Simulation summary

crystal	symmetry	case	functional	remark	result	expt.
pyrochlore calcium pyrotantalate	-	strontium-on-calcium substitution, 1-in-8 replacement	DFT-r2SCAN	-	calculated widest gap near the Fermi level 2.611 eV; calculated gap between filled and empty levels 2.611 eV	-
CuO	P42/mmc	F substituting for O, 25% F	DFT-PBEsol	-	density of states within about 0.4 eV of the Fermi level 0.680 states/eV per atom	-
CdZnSe2	I-42d	Sb substituting for Se, 1 in 16	EV93	doubtful	calculated widest gap near the Fermi level 0.973 eV	undoped CdZnSe2 (alloy, F-43m): band gap 2.1 eV (experimental value quoted from Adachi's 2009 compilation)
TaPt2Se5Te	Cm	S substituting for Te, 1 in 6	rVV10	-	substitution energy -0.93 eV	-
ordered Cs0.5Rb1.5PdSe2	Cm	-	SevenNet-l3i5+D3(BJ) (machine-learned potential)	-	formation energy -0.90 eV/atom	-
tetragonal rutile vanadium(IV) oxide	-	hydrogen-on-oxygen substitution, 1-in-16 replacement	DFT-PBEsol	-	density of states within about 0.4 eV of the Fermi level 0.505 states/eV per atom; spin polarisation near the Fermi level 69.03 %; net spin moment of the cell 8.976 μB; largest spin moment on one atom 1.031 μB	-
stannite Cu2HgSnSe4	I-42m	I substituting for Se, 1 in 16	DFT-PBEsol	-	calculated gap between filled and empty levels 0.000 eV	-
ordered W0.75Mo0.25S0.5Se1.5	Cm	neutral selenium interstitial, supercell size: 24 atoms	r2SCAN+D3(BJ)	doubtful: the cells may differ in a second way, such as a distortion that only some of them made, so their differences needn't come from the stated change	largest shift of a host atom 1.046 Å	-
La3ZnO6	Cmc21	Ga substituting for Zn, 1 in 4	DFT-r2SCAN	-	substitution energy -3.26 eV	-
lead mercury sulfide (Pb2HgS3)	C2/m	-	SCAN+rVV10	doubtful	hole mass (harmonic mean over directions) 0.424 m_e	-
ZrFeZn4	F-43m	neutral Zr vacancy, 24-atom cell	PBEsol+DMFT	-	largest lasting moment of a d shell in the paramagnet 1.865 μB; largest instantaneous moment of a d shell 2.454 μB	-
SrZnOTe	Cmc21	-	DFT-PBEsol	-	bulk modulus 52 GPa	-
SrInP	Pnma	-	DFT-PBEsol	-	formation energy -0.74 eV/atom	-
D022 vanadium trialuminide	-	rhodium-on-aluminum substitution (site 2 of 2), 1-in-27 replacement	DFT-r2SCAN	-	substitution energy -0.29 eV	-
Ge6SnSe8	-	neutral germanium vacancy defect in a sheet, supercell size: 30 atoms	DFT-PBEsol	-	calculated widest gap near the Fermi level 0.520 eV; calculated gap between filled and empty levels 0.520 eV	-
strontium silver bismuth selenide (SrAgBiSe3)	P21/m	(010) face, film 4.2 angstroms in thickness	DFT-HSE06	-	surface energy 0.33 J/m2	-
Ti2WNi intermetallic	P4/mmm	neutral nickel-on-titanium antisite defect, 32-atom simulation cell, with respect to the elemental phases	DFT-PBEsol	-	formation energy 0.85 eV	-
Ca3Zn2As4	C2/m	-	mBEEF	-	density of states within about 0.4 eV of the Fermi level 0.101 states/eV per atom	-
Zr4Co intermetallic	Ibam	(110) face, film 10.9 angstroms in thickness	DFT-HSE06	doubtful: it includes the strain energy of another functional's geometry	surface energy 1.28 J/m2	-
ordered Hg0.5Zn0.5S0.75Se0.25 (010) surface	Cm	film 8.0 angstroms in thickness	DFT-HSE06	-	mean distance to the nearest neighbour 2.362 Å; distance between the film's outermost nuclei 6.622 Å; shortest distance between two atoms 2.267 Å	-
HfTaMn2 intermetallic	P4/mmm	(110) face, film 4.3 angstroms in thickness	BEEF-vdW	-	calculated band gap 0.00 eV	-
IrTe5	C2/m	-	DFT-HSE06	-	density of states within about 0.2 eV of the Fermi level 0.402 states/eV per atom	-
RuCuAl3 intermetallic	I4mm	(110) face, film 8.8 angstroms in thickness	DFT-r2SCAN	-	surface energy 1.38 J/m2	-
Ca2SiS4	Fddd	(001) surface, 11.2 Å film	DFT-PBEsol	-	calculated band gap 2.62 eV	-
V2IrCoSi2	Pm	neutral V vacancy (site 4 of 8), 48-atom cell, from the pure elements	SevenNet-l3i5 (machine-learned potential)	-	formation energy 1.26 eV	-
hafnium nickel silicide (Hf2NiSi2)	C2/m	neutral hydrogen interstitial, 30-atom simulation cell, with respect to the elemental phases	r2SCAN+rVV10	doubtful: it includes the strain energy of another functional's geometry	formation energy -0.37 eV	-
mercury bismuth arsenide (HgBiAs)	P3m1	neutral bismuth-on-arsenic antisite defect, supercell size: 27 atoms	DFT-PBEsol	-	density of states within about 0.4 eV of the Fermi level 0.348 states/eV per atom	-
Fe8N	I4/mmm	(101) surface, 12.4 Å film	HISS	-	net magnetic moment 2.57 μB/atom	-
Ti3CuZn2 intermetallic	P4/mmm	(110) face, film 5.9 angstroms in thickness	DFT-HSE06	doubtful: it includes the strain energy of another functional's geometry	surface energy 1.85 J/m2	-
CaPS3	R-3	two-dimensional structure, 4-layer stack	rVV10	-	cleavage energy 0.30 J/m2	-
ordered MoSe1.6Te0.4	-	neutral selenium vacancy defect (site 7 of 8) in a sheet, supercell size: 30 atoms	DFT (LDA)	-	calculated widest gap near the Fermi level 0.781 eV; calculated gap between filled and empty levels 0.781 eV	-
ilmenite-type calcium metastannate (11-20) surface	-	film 11.0 angstroms in thickness	r2SCAN+rVV10	-	ionization energy 6.57 eV	CaSnO3 (Pnma): ionisation energy 8.207 eV (film, 17 nm, in situ UPS)